YSc3Al2N6 (Cm, No. 8), O_N center (next to 1 Al and 5 Sc), 8.33% O doping by r2SCAN meta-GGA -> lattice constant a 16.20 Å, b-axis length 3.105 Å, cell parameter along the c axis 5.499 Å, average bond length at the dopant site (6 nearest neighbors) 2.270 Å, relative variation of the volume per atom -0.118 %
Ti3SnO (Cmcm) by DFT-LDA -> electronic density of states near the Fermi level (within about 0.4 eV) 0.816 states/eV per atom
HfPtPb, (110) thin film, approximately 11 Å thick, with Si on the outermost Pb sites by SOGGA -> electronic density of states near the Fermi level (within about 0.2 eV) 0.397 states/eV per atom
CoSe (P-3m1), As substituting for Se, 1 in 18 by HSE06 hybrid DFT -> electronic density of states near the Fermi level (within about 0.4 eV) 0.647 states/eV per atom
PbRuTeO6 (P312, No. 149), neutral Li_i center, 27-atom supercell, referenced to the pure elements by HSE06 hybrid DFT (remark: doubtful: it includes the strain energy of another functional's geometry) -> formation energy E_f -1.87 eV
NaAgN2O4 (Fdd2), (100) surface, 9.6 Å film by r2SCAN meta-GGA -> EA 3.45 eV
UCuAs2 (P4/nmm, No. 129), (100)-oriented surface, 7.8 Å thick film by DFT-LDA -> electronic density of states near the Fermi level (within about 0.2 eV) 1.966 states/eV per atom, spin polarization near the Fermi level 83.90 %, largest atomic spin magnetic moment 1.761 Bohr magnetons
Ir2Al8Ge (C2/m), (010) surface, 14.2 Å film by r2SCAN meta-GGA -> electronic density of states near the Fermi level (within about 0.2 eV) 0.319 states/eV per atom
Hf5Al (P-62m, No. 189) by r2SCAN meta-GGA -> heat of formation -0.12 eV/atom
Hf2ZrSn2S10 (Cm, No. 8), nanosheet, 1 ML by HSE06+D3(BJ) -> average electron effective mass 0.57 m_0
lead(II) zirconate (Pbam, No. 55), Ti_Zr center, substitution level 1/8 by DFT (PBEsol) -> energy of substitution 1.01 eV
BaLa2Mn2O7 (I4/mmm, No. 139), neutral Va_Mn center, 24-atom host supercell by vdW-DF-C09 -> electronic density of states near the Fermi level (within about 0.4 eV) 0.263 states/eV per atom, spin polarization near the Fermi level 91.66 %, total spin moment m_s of the cell 9 Bohr magnetons, largest atomic spin magnetic moment 2.789 Bohr magnetons
YSi3 (I4/mmm, No. 139), Ca_Y center (17-fold site), substitution level 1/8 by HSEsol -> electronic density of states near the Fermi level (within about 0.4 eV) 0.279 states/eV per atom
Cd5S3Se2 (Imm2, No. 44), (100)-oriented surface, 8.4 Å thick film by HISS -> E_vac − E_VBM 6.80 eV
V3Ga2 (P4/mbm), (100) surface, 13.0 Å film by HISS -> electronic density of states near the Fermi level (within about 0.2 eV) 0.460 states/eV per atom
rutile tin(IV) oxide, Cu_Sn center, substitution level 1/8 by HSE06 hybrid DFT (remark: doubtful: the run may have ended in a false, metastable or unconverged electronic or spin state) -> calculated widest band gap in the vicinity of the Fermi level 1.689 eV, calculated HOMO-LUMO gap 0.000 eV, total spin moment m_s of the cell 0.000 Bohr magnetons, largest atomic spin magnetic moment 0.003 Bohr magnetons; vs measured: undoped SnO2 (P42/mnm): band gap = 3.6 eV (300 K, optical)
rubidium nickel tribromide (P63/mmc, No. 194), (10-10)-oriented surface, 6.3 Å thick film by r²SCAN+rVV10 (remark: not the ground state) -> largest atomic spin magnetic moment 1.545 Bohr magnetons
TaNbCo3Al3 (P4mm, No. 99), Au_Co center (next to 4 Al, 4 Co and 4 Ta), substitution level 1/12 by r2SCAN meta-GGA -> energy of substitution -0.05 eV
Pt2Al3 (P-3m1), (11-20) surface, 8.4 Å film by r2SCAN meta-GGA -> ⟨d_NN⟩ 2.501 Å, film thickness measured between the outermost atomic centers 6.330 Å, minimum nearest-neighbour distance 2.474 Å
Hf2CuSi4 (Cmcm), (001) surface, 3.6 Å film by HSE06 hybrid DFT -> calculated VBM–CBM gap 0.00 eV
Sr2Rh5Sb4 (Fmmm), Bi substituting for Sb, 1 in 12 by r2SCAN meta-GGA -> lattice constant a 5.912 Å, b-axis length 10.60 Å, cell parameter along the c axis 15.65 Å, average bond length at the dopant site (5 nearest neighbors) 2.721 Å, relative variation of the volume per atom 0.743 %
Sr2MgCd3Sb2Bi2 (Cm, No. 8) by AM05 (remark: doubtful: it includes the strain energy of another functional's geometry) -> ΔE_mix vs. P3m1 SrMg2SbBi and P3m1 SrCd2SbBi -2.888 meV per atom
lanthanum platinum bismuthide (P63mc, No. 186) by r²SCAN+SOC -> electronic density of states near the Fermi level (within about 0.2 eV) 0.218 states/eV per atom
LiSr2AgO4 (P4/mmm, No. 123), neutral Va_Sr center, 32-atom host supercell by DFT-LDA (remark: doubtful: the moment doesn't fit the electron count, so bands are partly filled on this k-mesh) -> calculated widest band gap in the vicinity of the Fermi level 0.711 eV, calculated HOMO-LUMO gap 0.000 eV